First-principles data

* monoclinic Ga3InO6 (No. 8): PET-OMat-S (machine-learned potential) atomic volume 12.3 Å^3/atom
* Sc2AlGaSiO8 (Cm), +2% biaxial strain in the (010) plane, other dimensions held: PBEsol average nearest-neighbor distance 1.888 Å, shortest Sc nearest-neighbour distance 1.954 Å, maximum first-shell bond length around scandium 2.082 Å
* monoclinic Al5PAs2Sb2 (No. 8): PBE average electron effective mass 0.37 m0
* tetragonal HgCs2O2 (No. 139), +1% (001) biaxial strain: PET-MAD-S 1.6 (machine-learned potential) atomic volume 28.8 Å^3/atom; vs experiment: unstrained HgCs2O2 (I4/mmm): volume = 27.46 Å³/atom (diffraction)
* CoB (Pnma), -0.8% biaxial strain in the (001) plane: LDA a-axis lattice constant 4.997 Å, lattice constant b 3.008 Å, c lattice constant 3.883 Å, ρ_calc 7.937 g/cm3, average nearest-neighbor distance 1.934 Å, shortest B nearest-neighbour distance 1.826 Å; vs experiment: CoB (Pnma): a = 5.25, b = 3.042, c = 3.956 Å (powder X-ray diffraction, on the paper's own axes); unstrained CoB (Pnma): density = 7.25 g/cm³ (single crystal, 291 K, specific gravity)
* La2FeVS6 (Fm-3m): MACE-MPA-0 (machine-learned potential) min. optical phonon freq. at Γ (imag. as negative) -166.0 cm-1
* V5Ga2As (Pbam): PBE magnetization M 0.00 μB/atom
* monoclinic Cr2Ti7Li2O19 (No. 12): r2SCAN maximum spin magnetic moment on a single atom 2.130 μB
* trigonal MoSi4C5 (No. 156), uniaxially strained by +3% along [0001], zero transverse strain: GFN1-xTB (tight binding) near-Fermi-level density of states (DOS, window half-width ≈ 0.2 eV) 0.331 states/eV per atom, E_strain 10.59 meV per atom, σ_uniaxial (tensile > 0) 7.866 GPa
* tetragonal GeBi2S2Te2 (No. 119), pressure: 6 GPa: PBEsol atomic volume 26.3 Å^3/atom
* hexagonal BiTeCl (No. 186), uniaxially strained by +1.5% along [0001]: GW (G0W0@PBE) computed bandgap 1.92 eV; vs experiment: BiTeCl (P63mc): band gap = 0.77 eV (an absorption edge that doping may raise slightly, at 5 K, by infrared transmission, on thin flakes)
* monoclinic NiPdGe2 (No. 11): PBEsol (remark: doubtful: it includes the strain energy of another functional's geometry) formation enthalpy -0.41 eV per atom
* monoclinic NbHf2TiC4 (No. 12), -0.8% (100) biaxial strain: PET-OMat-S (machine-learned potential) E_strain 2.337 meV per atom, average of the two in-plane principal stresses (tension taken as positive) -4.088 GPa
* B-α SnCsI3: WC formation enthalpy -1.22 eV per atom
* hexagonal HgTe (No. 194): LDA formation enthalpy 0.01 eV per atom; vs experiment: HgTe (F-43m): formation enthalpy = -7.6 kcal/mol, or -0.165 eV/atom (298 K)
* orthorhombic Ga2SnO4 (No. 40), +6.75% shear, axes [001] and [100]: PBEsol average nearest-neighbor distance 1.885 Å, shortest Sn nearest-neighbour distance 2.133 Å, maximum first-shell bond length around tin 2.257 Å
* GaAl7N8 (P3m1): PBE a-axis lattice constant 3.139 Å, c lattice constant 20.19 Å, ρ_calc 3.571 g/cm3, average nearest-neighbor distance 1.909 Å
* Ta4AlC3 (P63/mmc), +2.4% biaxial strain in the (0001) plane, other dimensions held: r2SCAN near-Fermi-level density of states (DOS, window half-width ≈ 0.4 eV) 0.302 states/eV per atom, average of the two in-plane principal stresses (tension taken as positive) 13.44 GPa
* HfWTe8 (P422): PBEsol near-Fermi-level density of states (DOS, window half-width ≈ 0.2 eV) 0.280 states/eV per atom
* rhombohedral BiCuF4 (No. 166), pressure: 7.5 GPa: PBE average electron effective mass 1.02 m0
* rhombohedral Ga2TeSe (No. 160), -3.6% (0001) biaxial strain: r²SCAN+D3(BJ) (remark: without LO-TO splitting) highest phonon wavenumber at q = 0 (without LO–TO splitting) 312 cm-1
* TaAlN (P4/nmm): PET-MAD-S 1.6 (machine-learned potential) atomic volume 13.0 Å^3/atom
* monoclinic ZrCdY2O6 (No. 14), uniaxially strained by -1.5% along [100]: HSE06@PBE computed bandgap 3.55 eV
* AgO4I (I-42m), +2.4% biaxial strain in the (001) plane, other dimensions held: PBE+D3(BJ) (remark: doubtful) average nearest-neighbor distance 1.951 Å, shortest O nearest-neighbour distance 1.843 Å, maximum first-shell bond length around oxygen 1.843 Å
* tetragonal AlSc2N3 (No. 139), +2.4% equibiaxial strain in (110), other strain components zero: PBE min. optical phonon freq. at Γ (imag. as negative) -153.3 cm-1
* hexagonal ZnS, -1.5% (0001) biaxial strain: GW (G0W0@PBE) computed bandgap 3.22 eV; vs experiment: unstrained ZnS (2H, P63mc): band gap = 3.91 eV (2 K, gap at Gamma)
* trigonal Zr2W2Se7Te (No. 156), with the lattice vectors of W2Mo2Se7Te: rev-vdW-DF2 computed bandgap 0.00 eV
* orthorhombic Ge3Si5 (No. 35), pressure: 4 GPa: HSE06 computed direct gap Eg,dir 0.905 eV
* In2ClBr, 2D sheet: PBE computed direct gap Eg,dir 2.326 eV
* tetragonal In3Au3N2As2 (No. 99): PBEsol ρ_calc 9.655 g/cm3, average nearest-neighbor distance 2.337 Å, a-axis lattice constant 4.220 Å, c lattice constant 10.75 Å, first-shell ⟨d⟩ at the As site 3.299 Å
* cubic double perovskite WCdSr2O6 (No. 225), pressure: 2 GPa: HSE06@PBE computed bandgap 4.77 eV
* cubic PbCsI3 (No. 221), with the lattice vectors of CsPbBr3: PBE average nearest-neighbor distance 3.252 Å, ⟨d⟩ from the I site to its 2 NNs 3.003 Å